| formula | space group | case | functional | remark | result | expt. |
|---|---|---|---|---|---|---|
| As2O3 | #160 | - | rev-vdW-DF2 | doubtful: it relaxed to a cell whose proportions differ from the given one's by over 8% | lowest ω_opt(Γ) (< 0 if imaginary) 30.93 cm⁻¹ | - |
| InAl3P3As | Pm | on the lattice of GaAl3P3As | DFT (PBEsol) | - | lowest ω_opt(Γ) (< 0 if imaginary) 47.81 cm⁻¹ | - |
| InZr3N | #221 | - | DFT (r2SCAN) | - | cell volume per atom 18 Å³/atom | - |
| Au4PtBa | #65 | at 1 GPa | LAK | - | DOS near E_F (about ±0.2 eV) 0.274 states/eV per atom | - |
| Nb5In3 | Cmmm | - | rSCAN | - | DOS near E_F (about ±0.2 eV) 0.596 states/eV per atom | - |
| Pt2Mo-type VNi2 | Immm | +0.8% biaxial strain in the (010) plane | DFT (r2SCAN) | - | DOS near E_F (about ±0.2 eV) 0.832 states/eV per atom; mean magnitude of the group velocity on the Fermi surface 3.514 10⁵ m/s; ΔE vs. the undeformed cell 0.851 meV atom⁻¹; mean biaxial stress (tension positive) 1.503 GPa | - |
| Hf2SrRa2O7 | #139 | - | HSE06+BSE | - | exciton binding energy (lowest direct state) 0.537 eV; lowest bright exciton energy 4.769 eV; n_BSE(589 nm) 2.136 | - |
| Zr2Pt2GeSn | #160 | - | DFT (r2SCAN) | - | ⟨ε_∞⟩ 15.85; static refractive index n(0) averaged over directions 3.981 | - |
| B19 TiPt | Pmma | +1% biaxial strain in the (001) plane | DFT (PBEsol) | - | lowest ω_opt(Γ) (< 0 if imaginary) 70.94 cm⁻¹ | - |
| zinc blende CdS | #216 | +2% uniaxial strain along [001] | PET-OMAD-S (machine-learned potential) | - | mean phonon thermal conductivity κ_ph at a temperature of 300 K 16.94 W/(m K); lattice contribution to the thermal conductivity normal to the c axis at 300 K 16.51 W/(m K); c-axis κ_lat at 300 K 17.81 W/(m K); mean κ_lat of the monoisotopic crystal at T = 300 K 17.87 W/(m K) | unstrained CdS (P63mc): thermal conductivity = 0.2 W/(cm K) (300 K); unstrained CdS (greenockite, P63mc): thermal conductivity = 14 W/(m K) (in the basal plane); unstrained CdS (phase not stated): thermal conductivity = 0.2 W/(cm K) (along c, 300 K, lattice part) |
| AlGa2CdLa | #119 | - | PET-OMat-S (machine-learned potential) | - | elastic stiffness coefficient c44 37.04 GPa; VRH Poisson's ratio 0.283; isotropic aggregate V_P 4.136 km/s; aggregate shear-wave velocity V_S 2.274 km/s; Θ_D (elastic) 269.8 K | - |
| SO2Cl2 | #43 | at 2 GPa | HSE06+D3 | doubtful: it relaxed to a cell whose proportions differ from the given one's by over 8% | computed smallest direct gap 5.926 eV | - |
| SnCuZr | #187 | - | hybrid DFT (HSE06) | - | DOS near E_F (about ±0.4 eV) 0.312 states/eV per atom; isotropic shear modulus μ (Hill approximation) 68.39 GPa; aggregate Young's modulus Y (VRH) 171.4 GPa; elastic stiffness coefficient c11 214.8 GPa; elastic stiffness coefficient c12 81.39 GPa; elastic stiffness coefficient c13 71.52 GPa | - |
| Ti3S2Se4 | #164 | - | rVV10 | - | enthalpy of formation -1.2 eV/atom | - |
| LaAgOSe | P4/nmm | -2% uniaxial strain along [001] | DFT (r2SCAN) | without LO-TO splitting | highest-frequency Γ mode without LO–TO splitting 433 cm⁻¹ | - |
| CrVMoTaC2 | #99 | -1% uniaxial strain along [110] | LDA+SOC | - | DOS near E_F (about ±0.2 eV) 0.554 states/eV per atom | - |
| NbNaF6 | #225 | on the lattice of InNbF6 | SevenNet-0 (machine-learned potential) | without LO-TO splitting | highest-frequency Γ mode without LO–TO splitting 631 cm⁻¹ | - |
| PdTiGe | #194 | - | DFT (PBEsol) | - | enthalpy of formation -0.7 eV/atom | - |
| BiInCdMg | #47 | - | hybrid DFT (HSE06) | - | DOS near E_F (about ±0.4 eV) 0.347 states/eV per atom; highest zone-center phonon frequency of the computed cell 177.1 cm⁻¹ | - |
| NiCoP | #189 | on the lattice of RhNiP | hybrid DFT (HSE06) | - | net magnetization 0.5 Bohr magnetons per atom | - |
| AgPbAsO4 | P-1 | - | DFT (r2SCAN) | - | theoretical density 6.999 g cm⁻³; average nearest-neighbour interatomic distance 1.859 Å; lattice parameter a 4.849 Å; b 5.842 Å; lattice parameter c 7.993 Å; average nearest-neighbor distance at the 2-coordinate Ag site 2.180 Å | - |
| D022-MgAl3 | I4/mmm | - | AM05 | - | DOS near E_F (about ±0.2 eV) 0.386 states/eV per atom; mean magnitude of the group velocity on the Fermi surface 12.17 10⁵ m/s | - |
| Mg2ScPd2 | C2/m | -0.8% uniaxial strain along [001] | DFT (PBEsol) | without LO-TO splitting | highest-frequency Γ mode without LO–TO splitting 283 cm⁻¹ | - |
| BaO | #216 | - | GW (G0W0 from HSE06) | - | computed smallest direct gap 5.214 eV | BaO (NaCl type, Fm-3m): smallest direct gap = 3.98 eV (single crystal, 2 K, direct gap at X point) |
| AlIn3Te8 | Cm | - | rVV10 | - | cell volume per atom 33 Å³/atom | - |
| Sc3Se2SF3 | R32 | - | DFT (PBEsol) | - | lowest ω_opt(Γ) (< 0 if imaginary) 100.2 cm⁻¹ | - |
| NiCdC2O6 | #148 | - | DFT (r2SCAN) | - | computed energy gap 3.0 eV | - |
| Ti3AlC | Pm-3m | - | DFT (PBEsol) | - | enthalpy of formation -0.6 eV/atom | - |
| tetragonal scheelite VBiO4 | #88 | -1% uniaxial strain along [001] | r2SCAN+D3(BJ) | - | cell volume per atom 13 Å³/atom | unstrained VBiO4 (Pbcn): volume = 13.46 Å³/atom (diffraction) |
| Ag2CdGeS4 | I-42m | -2% uniaxial strain along [100] | hybrid DFT (HSE06) | - | cell volume per atom 23 Å³/atom | - |
| Al2BaTe4 | #66 | - | PET-MAD-S 1.6+D3(BJ) (machine-learned potential) | - | cell volume per atom 35 Å³/atom | Al2BaTe4 (P4/nbm): volume = 34.77 Å³/atom (diffraction) |
| Ag2LuY3O4 | #38 | - | MACE-MPA-0 (machine-learned potential) | - | aggregate shear-wave velocity V_S 2.158 km/s; Θ_D (elastic) 272.4 K | - |